DFT (PBEsol) predicts that IrNiCuAl3 in P4mm has a volume of 13 Å³ per atom. PET-OMat-S (machine-learned potential) gives ordered Mg0.5Hg0.5S0.75Se0.25 in P3m1 a volume of 26 Å³ per atom. HSE06 hybrid DFT predicts that Cd3PbSe4 in R3m has a volume of 31 Å³ per atom. EAM (force field) predicts that TiMo7 in Im-3m has a volume of 16 Å³ per atom. rev-vdW-DF2 gives CdN6 in C2 (at 5 GPa) a volume of 12 Å³ per atom. DFT-LDA predicts that ZrRhPdAu in Pmmm has a volume of 16 Å³ per atom. r2SCAN-L gives low cristobalite (SiO2) (+1% uniaxial strain along [001]) a volume of 14 Å³ per atom. In the lab, unstrained SiO2 (P41212) shows a volume of 14.11 Å³/atom (10 K, diffraction). MACE-MPA-0 (machine-learned potential) gives La2CaAl in P4/mmm a volume of 34 Å³ per atom. HSE06 hybrid DFT gives Zr2PdAl3 in R-3m (-1.5% uniaxial strain along [1-100]) a volume of 17 Å³ per atom. optB88-vdW gives ScRhPtPd in Pmmm a volume of 16 Å³ per atom. BEEF-vdW gives Al4Nb7Mo in I4/mmm a volume of 17 Å³ per atom. DFT (PBEsol) predicts that WH in P6_3/mmc has a volume of 9 Å³ per atom.